DFT results

Crystal & Symmetry & Case & Method & Remark & Result & lab value \\
\hline
AuPt5Ca6 & No. 71 & (001) slab, 14.7 Å film & HSE06 hybrid DFT & - & near-Fermi-level density of states (DOS, window half-width ≈ 0.2 eV) 0.173 states/eV per atom & - \\
Al3Ga4Ag & No. 2 & neutral aluminum vacancy (12-fold site), 32-atom cell & DFT (PBEsol) & - & avg. 1NN radial relaxation around the defect (+ outward, − inward) -0.063 Å; maximum change in position of a host atom 0.189 Å & - \\
InLa3Mg2 & No. 123 & (110) slab, 13.8 Å film & DFT (PBEsol) & - & surface energy σ 0.84 J/m^2 & - \\
Sc3CAs & No. 63 & (100) slab, 5.3 Å film & SOGGA & - & WF 3.00 eV & - \\
Zn3Mg3S5Se & No. 8 & - & mTASK & - & electron effective mass 0.31 m_e & - \\
silicon carbide & - & phosphorus-for-silicon substitution in a sheet, 2.78% P & DFT (PBEsol) & - & EA 2.94 eV & - \\
Fr2AsOF5 & I4mm & (100) surface, 12.7 Å film & DFT-LDA & doubtful: it includes the strain energy of another functional's geometry & surface energy σ 0.16 J/m^2 & - \\
Cd2BeO3 & No. 36 & (110) slab, 10.0 Å film & HSE06 hybrid DFT & - & mean nearest-neighbour (NN) spacing 1.797 Å; z_max − z_min of the slab's atomic positions 9.390 Å; minimum distance between any two atoms 1.609 Å & - \\
HfSn4Se10 & C2/m & As substituting for Se (site 4 of 5), 1 in 20 & r²SCAN+D3(BJ) & - & lattice parameter a 13.73 Å; cell parameter along the b axis 3.816 Å; unit-cell parameter c 14.80 Å; mean dopant–neighbour distance over the 3 closest atoms 2.699 Å; relative variation of the volume per atom -1.629 % & - \\
NdNi2Ge2 & I4/mmm & (100) surface, 8.1 Å film & DFT (PBEsol) & - & surface energy σ 1.42 J/m^2 & - \\
In2Mg7 & No. 162 & (11-20) slab, 8.3 Å film & r2SCAN meta-GGA & doubtful: the cells may differ in a second way, such as a distortion that only some of them made, so their differences needn't come from the stated change & surface energy σ 0.64 J/m^2 & - \\
InSbSe2 & No. 166 & (11-20) slab, 18.7 Å film & DFT-LDA & doubtful: it includes the strain energy of another functional's geometry & surface energy σ 0.50 J/m^2 & - \\
Al5InSb6 & No. 6 & neutral antimony-on-aluminum antisite (site 5 of 5), 24-atom cell, from the pure elements & HSE06 hybrid DFT & doubtful: it includes the strain energy of another functional's geometry & ΔEf 2.11 eV & - \\
PdRh2Si2 & No. 127 & (100) slab, 13.8 Å film & r²SCAN+D3(BJ)-ATM & - & near-Fermi-level density of states (DOS, window half-width ≈ 0.2 eV) 0.467 states/eV per atom & - \\
Al5Co2 & No. 166 & - & MACE-MPA-0 (machine-learned potential) & - & mean atomic volume 13.9 Å³/atom & Al5Co2 (P63/mmc): volume 13.67 Å³/atom (diffraction) \\
VNb2TaN4 & No. 187 & - & HISS+SOC & doubtful: the average over energy may be far from the value at the Fermi level itself, and can even change the other way & near-Fermi-level density of states (DOS, window half-width ≈ 0.4 eV) 0.041 states/eV per atom & - \\
Hf5Zr2N7 & I4/mmm & - & r²SCAN+SOC & - & formation energy per atom -1.90 eV/atom & - \\
La3Co2Ni4 & C2/m & Y substituting for La (site 2 of 2), 1 in 9 & HSE06 hybrid DFT & - & substitution energy E_sub -0.28 eV & - \\
KTlTe2 & I4/mcm & - & DFT (PBEsol) & - & formation energy per atom -0.50 eV/atom & - \\
Pb4Mg4TeS3Se4 & No. 1 & - & HSE06 hybrid DFT & - & ρ 6.202 g/cm³; mean nearest-neighbour (NN) spacing 2.746 Å; lattice parameter a 7.223 Å; cell parameter along the b axis 8.091 Å; unit-cell parameter c 8.192 Å; mean separation ⟨d⟩ between sulfur and its 6 closest neighbors 2.869 Å & - \\
kesterite-type ZnCu2GeTe4 & - & - & HSE06 hybrid DFT & - & calculated ε(lowest unoccupied) − ε(highest occupied) 0.597 eV & - \\
NbTaHfN3 & No. 156 & neutral hafnium vacancy (site 1 of 2), 48-atom cell & DFT (PBEsol) & - & near-Fermi-level density of states (DOS, window half-width ≈ 0.4 eV) 0.250 states/eV per atom & - \\
Sr2In2O5 & C2/m & (100) surface, 9.6 Å film & r2SCAN meta-GGA & - & EA 2.33 eV & - \\
AgZnGa & P3m1 & (11-20) surface, 8.8 Å film & OFR2 & - & near-Fermi-level density of states (DOS, window half-width ≈ 0.2 eV) 0.304 states/eV per atom & - \\
fluorite-type uranium dinitride & - & arsenic-for-nitrogen substitution, 1 in 32 & HISS & - & calculated width of the largest electronic gap close to EF 1.454 eV; calculated ε(lowest unoccupied) − ε(highest occupied) 1.454 eV & - \\
palladium tetrafluoride & - & (100)-oriented film, about 12 Å thick, with Br for the outermost F & DFT (PBEsol) & - & VBM depth below vacuum 7.40 eV & - \\
rock-salt cadmium telluride & - & - & DFT (PBEsol) & - & near-Fermi-level density of states (DOS, window half-width ≈ 0.4 eV) 0.492 states/eV per atom; shear modulus (VRH average) 21.96 GPa; VRH Young's modulus 58.38 GPa; elastic constant C11 106.4 GPa; elastic constant C12 32.16 GPa; elastic constant C44 15.24 GPa & CdTe (F-43m): shear modulus 14.2 GPa; CdTe (zincblende, F-43m): Young's modulus 37 GPa \\
Fe3Al & Fm-3m & neutral O interstitial, 32-atom cell & r2SCAN meta-GGA & - & near-Fermi-level density of states (DOS, window half-width ≈ 0.4 eV) 0.680 states/eV per atom; DOS spin polarization near EF -52.02 %; total spin moment per cell 58.81 Bohr magnetons; maximum site-projected spin moment 2.672 Bohr magnetons & - \\
V6RhCu & Pm-3 & neutral Rh vacancy, 32-atom cell & TM & - & near-Fermi-level density of states (DOS, window half-width ≈ 0.4 eV) 1.187 states/eV per atom & - \\
ZnCo2ScGe2 & No. 164 & (11-20) slab, 4.0 Å film & DFT (PBEsol) & - & near-Fermi-level density of states (DOS, window half-width ≈ 0.2 eV) 0.810 states/eV per atom & - \\
Ag3CaSr2 & No. 164 & - & DFT (PBEsol) & - & mean atomic volume 27.0 Å³/atom & - \\
Mg15Sb & No. 187 & silver-for-magnesium substitution (site 2 of 5), 1 in 45 & mBEEF & - & near-Fermi-level density of states (DOS, window half-width ≈ 0.4 eV) 0.360 states/eV per atom & - \\